Relaxed structures from a DFT study of Pd on C's site in Si2CN4 (Aea2)

They can include metastable forms and reference structures, such as a clean host or a free molecule. Learned potentials proposed many of the starting structures, and made any amorphous part.

A periodic cell (C23N96PdSi48, charge -2, atomic moments summing to 1.6 μB), relaxed in r2SCAN with forces of up to 0.14 eV/Å left:
168
Lattice="0 -13.9259 0 0 0 -14.5487 10.9346 -6.963 -7.2743" pbc="T T T"
Pd 10.437 -7.267 -21.351
N 10.247 -17.118 -21.089
Si 8.825 -9.776 -19.579
Si 7.656 -18.207 -19.363
Si 10.374 -16.771 -19.421
N 10.677 -15.138 -19.121
N 7.905 -5.88 -18.979
C 8.143 -7.077 -18.883
N 8.877 -17.184 -18.661
N 7.514 -10.696 -18.693
N 8.339 -8.248 -18.697
N 10.249 -10.297 -18.63
Si 8.729 -16.732 -17.01
Si 7.696 -11.051 -17.042
Si 10.417 -9.811 -17.017
Si 4.967 -9.716 -17.019
Si 5.979 -4.091 -16.959
N 8.374 -15.093 -16.795
C 8.201 -13.896 -16.805
N 8.025 -12.704 -16.752
N 10.848 -8.183 -16.765
N 5.325 -8.086 -16.777
C 5.46 -6.892 -16.733
N 5.586 -5.697 -16.618
N 6.183 -10.678 -16.261
N 3.454 -10.046 -16.257
N 7.499 -17.657 -16.222
N 10.24 -17.106 -16.241
N 8.924 -10.146 -16.219
N 4.775 -3.099 -16.214
Si 7.653 -18.041 -14.558
Si 10.389 -16.731 -14.57
Si 0.592 -11.059 -14.577
Si 6.016 -11.035 -14.588
Si 8.759 -9.765 -14.563
Si 3.305 -9.665 -14.582
Si 4.939 -16.664 -14.538
Si 2.218 -4.038 -14.544
N 0.4 -12.685 -14.37
N 3.015 -8.022 -14.357
C 2.882 -6.824 -14.386
N 2.783 -5.625 -14.366
N 5.37 -15.054 -14.274
N 10.749 -15.095 -14.317
C 5.485 -13.854 -14.332
C 10.932 -13.903 -14.311
N 5.613 -12.657 -14.331
N 8.387 -8.131 -14.305
C 8.197 -6.941 -14.335
N 8.003 -5.75 -14.303
N 6.147 -17.659 -13.799
N 8.882 -17.095 -13.805
N 7.53 -10.718 -13.816
N 2.072 -10.556 -13.807
N 4.813 -10.057 -13.828
N 10.265 -10.114 -13.782
N 0.706 -3.857 -13.786
N 3.419 -3.045 -13.782
Si 2.207 -11.038 -12.172
Si 8.715 -16.754 -12.125
Si 7.661 -11.102 -12.147
Si 10.383 -9.768 -12.094
Si 4.936 -9.736 -12.143
Si 0.582 -4.201 -12.105
Si 5.984 -4.108 -12.129
Si 3.276 -2.733 -12.093
N 2.626 -12.659 -11.964
C 10.905 -20.863 -11.867
N 8.281 -15.142 -11.872
C 2.772 -13.851 -11.9
C 8.132 -13.945 -11.921
N 7.969 -12.752 -11.916
C 0.073 -7.014 -11.861
C 5.436 -6.92 -11.899
N 5.558 -5.722 -11.897
N 2.958 -15.037 -11.758
N 5.306 -8.116 -11.842
N 10.697 -8.125 -11.821
N 0.433 -5.866 -11.803
N 7.517 -17.754 -11.382
N 10.238 -17.075 -11.385
N 0.697 -10.726 -11.392
N 6.151 -10.71 -11.416
N 8.888 -10.197 -11.351
N 3.427 -10.093 -11.386
N 2.084 -3.736 -11.357
N 4.803 -3.12 -11.36
Si 5.929 -11.161 -9.771
Si 7.662 -18.176 -9.711
Si 4.971 -16.743 -9.674
Si 10.363 -16.721 -9.699
N 5.329 -12.748 -9.735
Si 0.524 -11.117 -9.73
Si 3.255 -9.765 -9.709
Si 2.23 -4.119 -9.689
C 5.367 -13.941 -9.561
Si 8.661 -9.919 -9.648
N 10.533 -15.052 -9.453
C 10.908 -13.905 -9.467
N 0.155 -12.744 -9.464
N 8.179 -8.303 -9.455
C 8.085 -7.102 -9.489
C 2.756 -6.942 -9.452
N 7.945 -5.9 -9.506
C 0.027 -0.021 -9.517
N 5.384 -15.133 -9.355
N 2.868 -8.143 -9.411
N 2.647 -5.742 -9.428
N 8.891 -17.236 -8.951
N 7.45 -10.974 -8.98
N 2.036 -10.746 -8.968
N 4.774 -10.146 -8.977
N 6.16 -17.761 -8.944
N 10.172 -10.272 -8.902
N 0.716 -3.78 -8.933
N 3.446 -3.157 -8.932
N 7.113 -13.224 -7.393
Si 8.714 -16.9 -7.265
Si 7.506 -11.552 -7.315
Si 2.186 -11.09 -7.29
Si 4.95 -9.823 -7.296
Si 5.982 -4.21 -7.266
Si 0.552 -4.118 -7.26
Si 3.296 -2.799 -7.26
C 7.708 -14.26 -7.199
Si 10.097 -10.281 -7.156
N 8.267 -15.302 -6.965
N 2.939 -15.095 -6.992
C 2.743 -13.906 -7.031
N 2.54 -12.718 -7.008
N 5.34 -8.205 -6.996
C 5.42 -7.005 -7.044
N 5.466 -5.799 -7.034
N 0.18 -5.748 -6.967
N 3.405 -10.117 -6.561
N 7.514 -17.898 -6.514
N 6.114 -10.822 -6.55
N 0.674 -10.723 -6.537
N 2.064 -3.751 -6.504
N 4.81 -3.174 -6.518
N 8.9 -11.286 -6.442
N 9.48 -8.906 -6.392
Si 0.529 -11.075 -4.855
Si 6.018 -11.076 -4.856
Si 3.27 -9.737 -4.891
Si 4.965 -16.711 -4.847
Si 2.216 -4.087 -4.822
N 2.886 -8.101 -4.661
N 5.359 -15.089 -4.614
C 5.476 -13.887 -4.591
N 0.173 -12.71 -4.592
C 2.75 -6.904 -4.631
N 5.59 -12.69 -4.502
N 2.612 -5.708 -4.544
N 6.145 -17.708 -4.09
N 2.045 -10.682 -4.131
N 4.781 -10.088 -4.138
N 0.693 -3.743 -4.076
N 3.43 -3.1 -4.097
Si 2.219 -11.002 -2.446
Si 0.542 -4.122 -2.396
Si 3.265 -2.72 -2.422
N 2.95 -15.011 -2.177
C 2.756 -13.821 -2.208
N 2.593 -12.629 -2.203
N 0.348 -5.795 -2.163
N 0.734 -10.587 -1.699
N 2.038 -3.666 -1.669

A periodic cell (C23N96PdSi48, atomic moments summing to 1.5 μB), relaxed in r2SCAN with forces of up to 0.15 eV/Å left:
168
Lattice="0 -13.9259 0 0 0 -14.5487 10.9346 -6.963 -7.2743" pbc="T T T"
N 10.234 -16.924 -21.051
Si 7.669 -18.089 -19.4
Si 10.384 -16.721 -19.357
Si 8.75 -9.785 -19.394
N 8.383 -8.167 -19.093
C 8.214 -6.975 -19.148
N 8.036 -5.785 -19.129
N 10.764 -15.136 -18.944
N 7.521 -10.76 -18.654
N 10.263 -10.17 -18.658
N 8.869 -17.117 -18.638
Si 8.718 -16.767 -16.963
Si 7.681 -11.127 -16.979
Si 4.939 -9.817 -16.973
Si 10.415 -9.805 -16.982
Si 5.997 -4.176 -16.975
N 8.324 -15.149 -16.678
C 8.185 -13.952 -16.729
N 8.039 -12.756 -16.717
N 5.256 -8.183 -16.687
N 10.778 -8.179 -16.715
C 5.44 -6.992 -16.731
N 5.614 -5.799 -16.715
N 7.508 -17.749 -16.221
N 10.238 -17.125 -16.224
N 6.169 -10.764 -16.224
N 3.443 -10.242 -16.22
N 8.901 -10.168 -16.226
N 4.788 -3.194 -16.218
Pd 0.907 -13.91 -14.962
Si 10.396 -16.752 -14.554
Si 0.463 -10.958 -14.567
Si 3.26 -9.817 -14.556
Si 8.735 -9.797 -14.554
Si 2.217 -4.172 -14.555
Si 7.665 -18.09 -14.543
Si 4.933 -16.768 -14.536
Si 6.004 -11.123 -14.547
N 2.733 -5.78 -14.457
N 2.889 -8.184 -14.357
C 2.807 -6.982 -14.427
N 5.294 -15.137 -14.289
N 10.761 -15.125 -14.295
C 5.467 -13.945 -14.319
C 10.924 -13.931 -14.315
N 5.632 -12.751 -14.297
N 8.35 -8.174 -14.301
C 8.194 -6.98 -14.313
N 8.039 -5.785 -14.264
N 0.411 -1.501 -14.122
N 6.152 -17.732 -13.791
N 8.881 -17.112 -13.808
N 7.514 -10.756 -13.794
N 2.008 -10.739 -13.803
N 4.769 -10.173 -13.796
N 10.252 -10.142 -13.801
N 0.664 -4.031 -13.804
N 3.414 -3.19 -13.787
Si 8.718 -16.733 -12.14
Si 2.175 -11.122 -12.134
Si 7.672 -11.095 -12.112
Si 4.92 -9.796 -12.121
Si 10.398 -9.767 -12.129
Si 0.548 -4.207 -12.099
Si 6.002 -4.156 -12.111
Si 3.268 -2.823 -12.114
N 8.318 -15.111 -11.897
C 2.738 -13.939 -11.885
C 8.186 -13.914 -11.895
N 2.552 -12.748 -11.902
N 5.281 -8.166 -11.874
N 10.754 -8.138 -11.862
C 5.461 -6.974 -11.884
C 10.89 -6.941 -11.882
N 2.938 -15.124 -11.806
N 8.052 -12.717 -11.836
N 5.639 -5.783 -11.838
C 0.014 -6.984 -11.712
N 0.203 -5.797 -11.664
N 7.518 -17.705 -11.374
N 10.244 -17.054 -11.389
N 0.662 -10.774 -11.381
N 6.151 -10.746 -11.371
N 3.403 -10.162 -11.378
N 8.889 -10.121 -11.367
N 2.058 -3.796 -11.37
N 4.785 -3.188 -11.368
Si 7.678 -18.05 -9.694
Si 4.941 -16.743 -9.696
Si 10.361 -16.646 -9.722
Si 0.522 -11.129 -9.7
Si 5.998 -11.102 -9.693
Si 3.252 -9.794 -9.702
Si 8.73 -9.753 -9.688
Si 2.217 -4.154 -9.693
N 10.627 -15.002 -9.495
C 5.479 -13.924 -9.458
C 10.896 -13.83 -9.477
C 2.743 -6.971 -9.46
C 8.209 -6.937 -9.457
C 0.002 -0.022 -9.466
N 5.317 -15.118 -9.433
N 0.161 -12.753 -9.425
N 5.643 -12.73 -9.421
N 2.878 -8.169 -9.438
N 8.345 -8.135 -9.426
N 2.611 -5.773 -9.42
N 8.057 -5.744 -9.443
N 6.157 -17.71 -8.948
N 8.875 -17.057 -8.945
N 2.037 -10.762 -8.95
N 7.511 -10.726 -8.949
N 4.768 -10.145 -8.947
N 10.244 -10.11 -8.937
N 0.699 -3.8 -8.947
N 3.426 -3.173 -8.947
N 10.664 -19.472 -7.356
Si 8.698 -16.694 -7.266
Si 2.192 -11.118 -7.272
Si 7.677 -11.075 -7.274
Si 4.923 -9.783 -7.271
Si 0.536 -4.154 -7.272
Si 6.007 -4.151 -7.276
Si 3.268 -2.825 -7.271
Si 10.457 -9.86 -7.234
N 2.885 -15.132 -6.986
N 8.217 -15.095 -7.02
C 2.723 -13.937 -7.024
C 8.147 -13.893 -7.04
N 2.56 -12.743 -6.995
N 8.069 -12.691 -6.995
N 5.284 -8.158 -6.998
C 5.463 -6.966 -7.033
N 0.149 -5.774 -6.999
N 5.637 -5.774 -7.005
N 7.519 -17.712 -6.522
N 0.681 -10.747 -6.52
N 6.155 -10.74 -6.528
N 3.411 -10.154 -6.519
N 8.898 -10.112 -6.525
N 2.054 -3.803 -6.524
N 4.784 -3.187 -6.529
Si 4.951 -16.76 -4.859
Si 6.006 -11.114 -4.856
Si 0.51 -11.098 -4.845
Si 3.26 -9.803 -4.842
Si 2.203 -4.159 -4.849
N 5.335 -15.135 -4.593
C 5.482 -13.939 -4.624
N 0.09 -12.707 -4.563
N 5.619 -12.741 -4.59
N 2.86 -8.185 -4.551
C 2.704 -6.988 -4.591
N 2.538 -5.793 -4.567
N 6.151 -17.737 -4.1
N 2.05 -10.802 -4.098
N 4.782 -10.155 -4.102
N 0.698 -3.749 -4.102
N 3.435 -3.198 -4.108
Si 2.143 -11.085 -2.409
Si 0.544 -4.072 -2.422
Si 3.303 -2.811 -2.444
N 3.076 -15.03 -2.326
C 2.677 -13.907 -2.203
N 0.225 -5.694 -2.126
N 2.212 -12.784 -1.986
N 0.699 -10.536 -1.679
N 2.042 -3.671 -1.659

A periodic cell (C23N96PdSi48, charge +2), relaxed in r2SCAN:
168
Lattice="0 -13.9259 0 0 0 -14.5487 10.9346 -6.963 -7.2743" pbc="T T T"
N 10.248 -17.301 -21.097
Si 7.639 -18.108 -19.365
Si 10.398 -16.777 -19.442
Si 8.716 -9.82 -19.434
N 8.419 -8.158 -19.408
N 10.741 -15.118 -19.345
C 10.918 -13.923 -19.327
C 8.184 -6.986 -19.235
N 7.952 -5.817 -19.039
N 8.886 -17.125 -18.673
N 10.218 -10.151 -18.656
N 7.477 -10.705 -18.647
Si 8.719 -16.711 -17.001
Si 7.65 -11.067 -16.972
Si 10.389 -9.757 -16.985
Si 4.944 -9.669 -16.994
Si 5.944 -4.05 -16.964
C 10.923 -20.861 -16.767
N 8.375 -15.074 -16.797
C 8.179 -13.885 -16.772
N 10.754 -8.129 -16.754
N 5.328 -8.045 -16.753
N 7.979 -12.697 -16.693
C 5.409 -6.843 -16.719
N 5.479 -5.641 -16.622
N 7.477 -17.647 -16.24
N 10.224 -17.08 -16.236
N 4.746 -16.933 -16.239
N 6.138 -10.66 -16.238
N 8.881 -10.114 -16.225
N 3.421 -10.037 -16.23
Si 7.649 -18.054 -14.578
Si 10.384 -16.73 -14.556
Si 5.982 -11.043 -14.572
Si 4.937 -16.655 -14.541
Si 0.631 -11.189 -14.543
Si 8.728 -9.766 -14.546
Si 3.291 -9.687 -14.545
Si 2.213 -4.069 -14.54
N 10.748 -15.106 -14.262
C 5.445 -13.852 -14.3
N 5.55 -12.654 -14.322
N 2.909 -8.065 -14.285
C 8.179 -6.954 -14.328
C 2.704 -6.879 -14.277
N 7.994 -5.763 -14.341
N 5.325 -15.05 -14.218
N 8.361 -8.145 -14.248
N 2.489 -5.693 -14.207
N 0.792 -12.896 -14.099
N 6.135 -17.679 -13.822
N 8.873 -17.111 -13.8
N 7.508 -10.753 -13.815
N 2.086 -10.672 -13.786
N 10.24 -10.147 -13.795
N 4.8 -10.049 -13.803
N 0.698 -3.62 -13.798
N 3.416 -3.093 -13.8
Si 7.642 -11.179 -12.162
Si 5.967 -4.169 -12.164
Si 8.723 -16.815 -12.116
Si 2.231 -11.055 -12.101
Si 4.96 -9.763 -12.115
Si 10.41 -9.824 -12.12
Si 0.523 -4.112 -12.131
Si 3.27 -2.761 -12.108
N 0.158 -5.762 -12.012
C 8.2 -13.999 -11.868
N 8.064 -12.797 -11.893
C 5.499 -6.985 -11.88
N 5.547 -5.782 -11.911
N 8.345 -15.196 -11.772
N 2.93 -15.055 -11.833
C 2.799 -13.855 -11.841
N 2.683 -12.655 -11.794
N 5.471 -8.187 -11.77
N 10.775 -8.208 -11.766
N 7.51 -17.843 -11.386
N 10.229 -17.233 -11.377
N 6.128 -10.828 -11.406
N 0.699 -10.717 -11.38
N 8.858 -10.175 -11.383
N 3.426 -10.048 -11.38
N 2.034 -3.736 -11.391
N 4.79 -3.18 -11.384
Si 7.645 -18.22 -9.727
Si 10.412 -16.936 -9.702
Si 4.973 -16.812 -9.7
Si 5.929 -11.188 -9.738
Si 0.518 -11.079 -9.706
Si 8.777 -10.111 -9.705
Si 3.262 -9.74 -9.697
Si 2.197 -4.115 -9.717
C 5.527 -14.025 -9.453
N 5.595 -12.821 -9.473
C 2.76 -6.93 -9.457
N 8.127 -6.078 -9.479
N 2.561 -5.744 -9.492
N 5.481 -15.231 -9.369
N 0.158 -12.706 -9.448
N 2.972 -8.115 -9.361
N 10.738 -15.317 -9.347
C 8.591 -7.142 -9.258
N 2.028 -10.698 -8.968
N 10.176 -10.748 -8.973
N 4.757 -10.202 -8.964
N 9.104 -8.312 -9.009
N 6.147 -3.964 -8.962
N 0.684 -3.754 -8.966
N 3.44 -3.171 -8.969
N 8.916 -17.387 -8.948
N 7.433 -10.799 -8.946
N 10.166 -8.381 -8.041
Si 10.276 -10.094 -7.395
Si 8.734 -16.92 -7.293
Si 7.569 -11.27 -7.271
Si 2.194 -11.072 -7.3
Si 4.929 -9.819 -7.297
Si 0.537 -4.128 -7.291
Si 3.281 -2.777 -7.303
Si 5.964 -4.216 -7.248
N 8.418 -15.27 -7.138
N 2.964 -15.068 -7.051
C 8.154 -14.094 -7.141
C 2.78 -13.877 -7.075
N 7.891 -12.915 -7.11
N 5.427 -8.221 -7.072
N 2.609 -12.685 -7.036
C 0.013 -6.953 -7.037
C 5.475 -7.018 -7.029
N 0.219 -5.764 -7.021
N 5.548 -5.817 -6.931
N 3.399 -10.08 -6.553
N 7.496 -17.822 -6.515
N 0.671 -10.753 -6.549
N 6.095 -10.829 -6.521
N 8.846 -10.364 -6.527
N 2.043 -3.711 -6.548
N 4.783 -3.176 -6.534
Si 4.931 -16.689 -4.863
Si 0.56 -11.146 -4.886
Si 3.252 -9.692 -4.889
Si 2.24 -4.085 -4.889
Si 5.953 -11.077 -4.822
C 2.816 -6.869 -4.664
N 5.334 -15.072 -4.622
C 5.452 -13.874 -4.587
N 0.32 -12.806 -4.601
N 2.86 -8.072 -4.616
N 2.784 -5.662 -4.647
C 0.076 -0.061 -4.595
N 5.562 -12.678 -4.476
N 6.122 -17.676 -4.1
N 2.044 -10.67 -4.13
N 4.76 -10.05 -4.117
N 0.693 -3.873 -4.127
N 3.382 -3.031 -4.102
Si 2.282 -11.039 -2.482
Si 0.637 -4.415 -2.501
N 2.878 -12.667 -2.387
N 0.602 -6.093 -2.358
Si 3.203 -2.743 -2.415
C 2.775 -13.847 -2.252
C 0.188 -7.221 -2.241
N 2.574 -15.049 -1.987
N 0.738 -10.935 -1.701
N 2.033 -3.782 -1.685
Pd 0.792 -14.298 -0.675

A periodic cell (C23N96PdSi48, charge -4), relaxed in r2SCAN with forces of up to 0.15 eV/Å left:
168
Lattice="0 -13.9259 0 0 0 -14.5487 10.9346 -6.963 -7.2743" pbc="T T T"
N 10.23 -17.125 -21.086
N 9.687 -8.596 -20.912
Pd 10.929 -6.963 -20.879
Si 8.919 -9.571 -19.654
Si 10.376 -16.746 -19.417
Si 7.648 -18.141 -19.349
N 10.608 -15.086 -19.152
C 10.933 -13.925 -19.188
C 8.16 -6.981 -18.859
N 7.833 -5.804 -18.914
N 8.85 -17.108 -18.654
N 7.54 -10.592 -18.734
N 8.374 -8.149 -18.673
N 10.268 -10.209 -18.635
Si 7.714 -10.997 -17.102
Si 4.986 -9.711 -17.056
Si 8.71 -16.7 -16.996
Si 10.436 -9.777 -17.018
Si 5.965 -4.086 -16.966
N 8.079 -12.663 -16.863
N 5.465 -8.087 -16.938
C 8.21 -13.86 -16.833
C 10.933 -6.962 -16.751
C 5.505 -6.892 -16.819
N 8.335 -15.064 -16.736
N 10.876 -8.168 -16.685
N 5.534 -5.694 -16.651
N 6.194 -10.681 -16.289
N 3.462 -9.978 -16.281
N 7.484 -17.652 -16.219
N 10.215 -17.083 -16.225
N 8.931 -10.122 -16.231
N 4.767 -3.096 -16.209
Si 7.646 -18.059 -14.564
Si 10.375 -16.75 -14.556
Si 6.025 -11.058 -14.623
Si 8.765 -9.779 -14.575
Si 3.37 -9.49 -14.599
N 3.607 -7.794 -14.608
Si 4.948 -16.685 -14.526
Si 0.752 -10.933 -14.456
Si 2.208 -4.003 -14.528
C 5.554 -13.895 -14.354
N 5.678 -12.699 -14.38
C 3.113 -6.706 -14.447
N 5.468 -15.097 -14.274
N 10.73 -15.114 -14.265
C 10.933 -13.925 -14.299
N 8.401 -8.148 -14.269
C 8.213 -6.959 -14.342
N 8.028 -5.767 -14.35
N 2.673 -5.602 -14.249
N 4.822 -10.117 -13.862
N 6.134 -17.727 -13.798
N 8.87 -17.116 -13.785
N 7.545 -10.748 -13.845
N 10.268 -10.148 -13.795
N 2.022 -9.962 -13.758
N 0.702 -3.761 -13.81
N 3.428 -3.025 -13.776
N 1.24 -12.296 -13.636
Si 2.012 -11.317 -12.383
Si 7.662 -11.127 -12.173
Si 4.866 -9.865 -12.165
Si 8.716 -16.787 -12.102
Si 10.391 -9.794 -12.111
Si 5.991 -4.208 -12.129
Si 0.556 -4.141 -12.142
Si 3.284 -2.745 -12.075
N 8.036 -12.772 -11.955
C 8.174 -13.968 -11.917
N 10.727 -8.151 -11.855
C 5.441 -7.037 -11.91
C 10.933 -6.962 -11.877
N 0.323 -5.802 -11.876
N 5.645 -5.843 -11.918
N 8.313 -15.165 -11.825
N 5.242 -8.22 -11.843
N 3.098 -15.082 -11.639
C 2.773 -13.905 -11.586
N 3.391 -10.295 -11.46
N 7.516 -17.788 -11.375
N 10.24 -17.116 -11.36
N 2.56 -12.736 -11.401
N 6.15 -10.782 -11.443
N 0.664 -10.678 -11.361
N 8.886 -10.206 -11.383
N 2.083 -3.779 -11.379
N 4.803 -3.239 -11.361
Si 5.946 -11.177 -9.783
Si 3.218 -9.891 -9.828
Si 7.675 -18.164 -9.695
Si 4.967 -16.801 -9.691
Si 10.404 -16.777 -9.664
N 5.468 -12.8 -9.666
Si 0.496 -11.11 -9.744
Si 8.68 -9.877 -9.686
Si 2.221 -4.188 -9.721
N 2.854 -8.224 -9.586
C 2.723 -7.027 -9.557
C 5.426 -13.995 -9.545
N 8.181 -8.271 -9.506
C 8.118 -7.07 -9.481
N 2.597 -5.824 -9.462
N 5.398 -15.192 -9.375
N 10.696 -15.111 -9.431
C 10.933 -13.925 -9.45
N 0.057 -12.72 -9.413
N 8.006 -5.867 -9.447
N 7.469 -10.91 -9.007
N 2.001 -10.766 -8.957
N 4.738 -10.207 -9.014
N 0.717 -3.805 -8.951
N 6.165 -17.791 -8.936
N 8.886 -17.194 -8.949
N 10.206 -10.154 -8.941
N 3.448 -3.235 -8.945
Si 8.723 -16.883 -7.254
N 7.323 -13.093 -7.336
Si 7.562 -11.397 -7.325
Si 2.167 -11.108 -7.301
Si 4.907 -9.83 -7.349
Si 5.983 -4.202 -7.252
Si 0.558 -4.138 -7.281
Si 3.285 -2.829 -7.29
C 7.817 -14.181 -7.174
Si 10.179 -9.957 -7.183
N 2.903 -15.121 -7.074
C 2.719 -13.929 -7.068
N 5.254 -8.188 -7.106
C 5.378 -6.992 -7.08
N 8.258 -15.284 -6.974
N 2.531 -12.74 -6.995
N 0.202 -5.773 -6.989
N 5.463 -5.79 -7.001
N 6.111 -10.77 -6.588
N 3.387 -10.14 -6.57
N 7.503 -17.862 -6.503
N 8.911 -10.929 -6.483
N 0.664 -10.74 -6.52
N 2.063 -3.772 -6.511
N 4.798 -3.161 -6.524
Si 4.941 -16.679 -4.855
Si 6.065 -11.022 -4.891
Si 3.27 -9.76 -4.899
Si 0.541 -11.093 -4.836
Si 2.216 -4.101 -4.827
N 2.896 -8.115 -4.681
N 5.285 -15.044 -4.645
C 5.491 -13.85 -4.635
N 0.205 -12.736 -4.581
N 5.69 -12.667 -4.567
C 2.757 -6.919 -4.643
N 2.618 -5.723 -4.551
N 4.782 -10.105 -4.168
N 6.129 -17.647 -4.087
N 2.046 -10.682 -4.108
N 0.692 -3.771 -4.085
N 3.416 -3.099 -4.101
Si 2.252 -11.011 -2.411
Si 0.529 -4.111 -2.389
Si 3.258 -2.723 -2.42
N 2.927 -15.019 -2.174
C 2.814 -13.817 -2.207
N 2.751 -12.616 -2.231
N 0.236 -5.777 -2.157
N 0.725 -10.734 -1.665
N 2.046 -3.692 -1.674

A periodic cell (C23N96PdSi48, charge -3, atomic moments summing to 0.8 μB), relaxed in r2SCAN with forces of up to 0.13 eV/Å left:
168
Lattice="0 -13.9259 0 0 0 -14.5487 10.9346 -6.963 -7.2743" pbc="T T T"
N 10.234 -17.11 -21.086
N 9.797 -8.603 -20.868
Pd 10.92 -6.961 -20.764
Si 8.91 -9.614 -19.643
Si 7.645 -18.131 -19.358
Si 10.371 -16.745 -19.408
N 10.621 -15.09 -19.148
N 7.89 -5.804 -18.964
C 8.117 -7 -18.922
N 8.279 -8.183 -18.777
N 8.851 -17.116 -18.652
N 7.548 -10.644 -18.73
N 10.266 -10.214 -18.634
Si 7.712 -11.026 -17.09
Si 4.994 -9.722 -17.053
Si 8.709 -16.714 -16.989
Si 10.43 -9.788 -17.011
Si 5.964 -4.097 -16.964
N 5.471 -8.103 -16.899
C 8.209 -13.879 -16.812
N 8.084 -12.682 -16.825
C 5.506 -6.905 -16.804
N 8.329 -15.083 -16.731
N 10.847 -8.167 -16.714
N 5.532 -5.705 -16.659
N 6.193 -10.701 -16.284
N 3.468 -9.992 -16.282
N 7.486 -17.673 -16.22
N 10.216 -17.093 -16.224
N 8.925 -10.13 -16.234
N 4.767 -3.103 -16.211
Si 7.648 -18.067 -14.559
Si 10.376 -16.749 -14.555
Si 6.032 -11.066 -14.614
Si 8.764 -9.785 -14.574
Si 3.396 -9.513 -14.608
N 3.56 -7.819 -14.588
Si 4.948 -16.689 -14.528
Si 0.732 -10.923 -14.468
Si 2.209 -4.019 -14.534
N 5.665 -12.701 -14.362
C 3.085 -6.724 -14.434
N 5.448 -15.098 -14.267
N 10.732 -15.114 -14.272
C 5.543 -13.897 -14.343
N 8.399 -8.155 -14.273
C 8.21 -6.966 -14.335
N 8.025 -5.774 -14.333
N 2.662 -5.614 -14.24
N 4.837 -10.111 -13.856
N 6.134 -17.725 -13.798
N 8.87 -17.117 -13.788
N 7.551 -10.758 -13.84
N 2.065 -10.059 -13.774
N 10.269 -10.144 -13.796
N 0.699 -3.773 -13.811
N 3.422 -3.034 -13.783
N 1.116 -12.289 -13.588
Si 2.023 -11.276 -12.372
Si 7.66 -11.128 -12.167
Si 4.875 -9.841 -12.158
Si 8.72 -16.78 -12.106
Si 10.39 -9.791 -12.113
Si 5.992 -4.192 -12.126
Si 0.562 -4.146 -12.134
Si 3.286 -2.757 -12.083
C 8.177 -13.963 -11.906
N 8.028 -12.768 -11.929
C 0.001 -6.964 -11.909
C 5.449 -7.016 -11.9
N 0.316 -5.801 -11.877
N 5.63 -5.819 -11.894
N 8.325 -15.159 -11.826
N 5.275 -8.204 -11.845
N 10.723 -8.149 -11.849
N 3.026 -15.087 -11.681
C 2.823 -13.888 -11.658
N 2.682 -12.7 -11.527
N 3.384 -10.232 -11.456
N 7.518 -17.777 -11.374
N 10.243 -17.116 -11.362
N 6.146 -10.776 -11.438
N 0.668 -10.677 -11.361
N 8.883 -10.197 -11.381
N 2.084 -3.777 -11.378
N 4.805 -3.212 -11.362
Si 5.939 -11.161 -9.778
Si 3.22 -9.858 -9.815
Si 7.675 -18.152 -9.696
Si 4.968 -16.784 -9.689
Si 10.406 -16.771 -9.672
Si 0.505 -11.102 -9.738
Si 8.679 -9.87 -9.69
Si 2.225 -4.173 -9.714
N 5.458 -12.779 -9.631
C 5.423 -13.976 -9.531
N 8.201 -8.259 -9.482
N 2.846 -8.205 -9.542
C 8.127 -7.058 -9.476
C 2.724 -7.006 -9.531
N 2.608 -5.802 -9.452
C 0.002 -0.001 -9.491
N 5.398 -15.176 -9.381
N 10.717 -15.113 -9.426
N 0.092 -12.724 -9.443
N 8.025 -5.855 -9.439
N 8.89 -17.183 -8.95
N 7.465 -10.893 -9.007
N 2.009 -10.759 -8.96
N 4.74 -10.181 -9.009
N 6.166 -17.778 -8.938
N 10.208 -10.149 -8.936
N 0.717 -3.797 -8.949
N 3.446 -3.21 -8.946
Si 8.724 -16.864 -7.26
N 7.356 -13.072 -7.321
Si 7.536 -11.378 -7.333
Si 2.171 -11.1 -7.299
Si 4.902 -9.817 -7.34
Si 5.985 -4.193 -7.255
Si 0.558 -4.139 -7.279
Si 3.285 -2.818 -7.284
C 7.841 -14.163 -7.162
Si 10.193 -9.971 -7.19
N 2.904 -15.112 -7.057
C 2.723 -13.919 -7.059
N 5.268 -8.182 -7.086
C 5.39 -6.986 -7.07
N 8.275 -15.268 -6.964
N 2.538 -12.73 -6.996
C -0.001 -6.962 -7.029
N 0.201 -5.773 -6.992
N 5.484 -5.784 -6.996
N 6.098 -10.771 -6.581
N 3.383 -10.125 -6.566
N 7.511 -17.849 -6.509
N 8.871 -10.85 -6.494
N 0.665 -10.742 -6.522
N 2.064 -3.769 -6.513
N 4.798 -3.158 -6.524
Si 4.941 -16.689 -4.852
Si 6.057 -11.04 -4.884
Si 3.272 -9.755 -4.893
Si 0.543 -11.095 -4.84
Si 2.214 -4.103 -4.831
N 2.901 -8.115 -4.655
N 5.301 -15.06 -4.624
C 5.483 -13.864 -4.626
N 0.21 -12.737 -4.575
N 5.66 -12.676 -4.568
C 2.756 -6.92 -4.631
C -0.001 0.002 -4.601
N 2.611 -5.723 -4.549
N 4.787 -10.104 -4.164
N 6.129 -17.667 -4.088
N 2.05 -10.687 -4.107
N 0.691 -3.769 -4.087
N 3.415 -3.105 -4.099
Si 2.254 -11.015 -2.417
Si 0.527 -4.113 -2.397
Si 3.258 -2.732 -2.422
N 2.908 -15.029 -2.164
C 2.806 -13.826 -2.201
N 2.733 -12.624 -2.206
C 0.001 -6.961 -2.174
N 0.22 -5.772 -2.151
N 0.723 -10.739 -1.665
N 2.042 -3.7 -1.675
